First-principles data

Task: estimate the the study of adsorption in HSE06+D4 (starting from r2SCAN's structures) result for the (100) surface of CaSc2O4 in Pnma.
Answer: HSE06-D4 Ead of F 0.353 eV

Q: What does r2SCAN+rVV10 give for La3GaBr3 in Pm-3m?
A: The elongation of the Wulff shape is 1, the flatness of the Wulff polyhedron is 1, the ⟨γ⟩_Wulff is 0.581 J/m² and the formation energy of a 5-nanometer particle is -1.438 eV per atom.

Q: What does r2SCAN meta-GGA give for the Ta-Nb compound Ta5Nb4 in Fmmm, orthorhombic?
A: The V/N is 18.0 Å³ per atom.

Task: estimate the r2SCAN meta-GGA result for the (100) surface of Ca3GaO in Pm-3m (remark: on the Ca2O side of (100), nearest to Ca and Ga).
Answer: E_ads(dissociated H2, adjacent fragments, r2SCAN) -1.12 eV

Q: What does r2SCAN+rVV10 give for Ge2 Se6 Si1 in C2/c, monoclinic?
A: The net magnetization is 0.00 Bohr magnetons per atom.

Task: estimate the r2SCAN+rVV10 result for Ag(C4H6N2S)(NO3) in P21.
Answer: D_calc 2.45 g/cm^3, ΔE vs. competing phases 408 meV/atom and E_coh per atom 4.29 eV per atom

Q: What does DFT (PBEsol) give for the Lu-Sc-Ru compound LuScRu2 in Fm-3m, cubic?
A: The formation energy is -0.42 eV per atom.

Q: What does a hybrid's calculation of manganese's light (HSE06 ΔSCF on r2SCAN+U's structure, scaled to measurement) give for the barium strontium calcium fluoride BaSr2Ca2F10 in I4/mmm, tetragonal?
A: The luminescence energy of divalent manganese is 2.282 eV.

Q: What does r2SCAN+U+rVV10 give for the copper manganese vanadium oxide CuMnVO4 in Cmcm, orthorhombic?
A: The mean linear CTE at 300 K (r2SCAN+U, full QHA) is 11.2 10⁻⁶/K and the percentage of the positive CTE contribution offset by negative-Grüneisen modes at 300 K (r2SCAN+U) is 1 %.

Task: estimate the r2SCAN+rVV10 result for the Pd-Au-Bi compound Pd2AuBi in P4/mmm, tetragonal.
Answer: D_calc 14.18 g/cm^3, ΔE vs. competing phases 101 meV/atom, E_coh per atom 3.90 eV per atom and DOS(EF) 0.69 per eV per atom

Q: What does evGW0 give for C2 I1 La1 O6 in C2/c, monoclinic?
A: The theoretical bandgap is 6.24 eV.

Task: estimate the r2SCAN+rVV10 result for the (10-10) face of molybdenum monoarsenide in P-6m2, hexagonal.
Answer: E_surf 2.15 J/m²

Q: What does r2SCAN meta-GGA give for the (110) surface of Sr4Al6O12S in I-43m?
A: The ionization potential (IP) is 4.31 eV.

Q: What does r2SCAN meta-GGA give for Zn3BeS4 in I-42m?
A: The V/N is 18.2 Å³ per atom.

Task: estimate the r2SCAN meta-GGA result for the barium niobium nitride Ba2NbN3 in C2/c, monoclinic.
Answer: net magnetization 0.00 Bohr magnetons per atom

Task: estimate the HSE06 hybrid DFT result for lanthanum stannate in Fd-3m, cubic.
Answer: net magnetization 0.00 Bohr magnetons per atom

Task: estimate the r2SCAN+rVV10 result for Ge1 Sc2 Te4 in R-3m, rhombohedral.
Answer: formation energy -0.97 eV per atom

Q: What does r2SCAN meta-GGA give for the chromium tungsten oxide CrWO4 in Cmmm, orthorhombic?
A: The elastic shear modulus is 124 GPa and the modulus of elasticity in tension is 318 GPa.

Q: What does r2SCAN meta-GGA give for bismuth antimonate in P21/c, monoclinic?
A: The V/N is 13.5 Å³ per atom.
Experiment gives BiSbO4 (C2/c) a volume of 12.86 Å³/atom (293 K, diffraction).

Q: What does r2SCAN+rVV10 give for the zirconium osmium phosphide ZrOsP in P-62m, hexagonal?
A: The net magnetization is 0.00 Bohr magnetons per atom.

Task: estimate the r2SCAN meta-GGA result for the (001) face of chromium silicide Cr5Si in Cmmm, orthorhombic (no spin).
Answer: E_surf 3.12 J/m²

Task: estimate the HSE06 hybrid DFT result for Ge2 O6 Ti1 in C2/c, monoclinic.
Answer: formation energy -2.17 eV per atom

Q: What does r2SCAN+U give for the manganese titanium oxide MnTi2O4 in I41/a, tetragonal?
A: The theoretical lowest direct bandgap is 0.89 eV.

Task: estimate the r2SCAN meta-GGA result for the La-Ru-Ga compound La3Ru2Ga2 in P21/m, monoclinic.
Answer: bulk modulus 71 GPa